First-principles data

r2SCAN meta-GGA predicts that rhombohedral La2Pd6SiB (R-3m) has a volume per atom of 18 A^3/atom.

r²SCAN+rVV10 predicts that monoclinic C15H18O5S2 (Cc) has a volume per atom of 9 A^3/atom.

r2SCAN meta-GGA gives rhombohedral Y3Hf3TaN8 (R-3m) a volume per atom of 13 A^3/atom.

r2SCAN meta-GGA predicts that WCoIr2 (Cmcm) has a volume per atom of 14 A^3/atom.

r2SCAN meta-GGA gives tetragonal BaRhPtSn2 (P4/nmm) a volume per atom of 24 A^3/atom.

r²SCAN+rVV10 predicts that orthorhombic Sn3Sb (Imm2) has a volume per atom of 28 A^3/atom.

r²SCAN+rVV10 gives CsGaAl2Cl8 (R-3) a volume per atom of 29 A^3/atom.

r²SCAN+rVV10 predicts that MoO2Cl2·H2O (Pmn21) has a volume per atom of 15 A^3/atom. In experiments on it, the volume is 15.51 Å³/atom (diffraction).

r2SCAN meta-GGA gives Mg3In4Sn (C2/m) a volume per atom of 25 A^3/atom.

r²SCAN+U gives Tutton salt Rb2Co(SO4)2·6H2O a volume per atom of 11 A^3/atom. In the lab, it shows a volume of 11.07 Å³/atom (293 K, diffraction).

r2SCAN meta-GGA predicts that orthorhombic RbAg2Pb2F7 (Immm) has a volume per atom of 18 A^3/atom.

r2SCAN meta-GGA gives tetragonal Ni12GaAs3 (P4/mmm) a volume per atom of 11 A^3/atom.

r2SCAN meta-GGA gives orthorhombic Nd2Ni7P4 (Pmn21) a volume per atom of 14 A^3/atom. Experimentally, it has a volume of 13.91 Å³/atom (diffraction).

r2SCAN meta-GGA predicts that trigonal Y3MgAl2 (P-3m1) has a volume per atom of 24 A^3/atom.

r²SCAN+rVV10 gives FrSc5Te8 (C2/m) a volume per atom of 32 A^3/atom.

r2SCAN meta-GGA gives orthorhombic LaAuAl4 (Cmcm) a volume per atom of 20 A^3/atom.